First-principles data

Compound  Space group  lab value  Method  Remark  Formation energy [eV per atom]
beta-gallia  -  formation enthalpy -1089.1 kJ/mol (β, monoclinic)  revPBE  -  -1.67
rock-salt potassium bromide  Fm-3m  formation enthalpy -393.8 kJ/mol (B1, 298.15 K)  revTPSS  -  -1.83
zinc-blende CuCl  F-43m  formation enthalpy -137.2 kJ/mol (nantokite, 298 K)  vdW-DF-cx  -  -0.46
M'-yttrium tantalate  -  formation enthalpy -2067 kJ/mol (M' monoclinic, powder, 298 K, oxide melt solution calorimetry with literature oxide enthalpies)  HSE06+D3  -  -3.44
rock-salt ThN  Fm-3m  formation enthalpy -378.7 kJ/mol (cubic, 298 K)  vdW-DF-cx  -  -1.74
alpha-molybdic oxide  -  formation enthalpy -745.2 kJ/mol, or -1.931 eV/atom (molybdite, 298 K)  revPBE+D3  D3 may have made this false  -1.82
mullite-type Bi2Ga4O9  -  -  r2SCAN, corrected for spin-orbit coupling  -  -1.78
erbium monosilicide (ErSi)  Cmcm  -  vdW-DF3-opt2  -  -0.85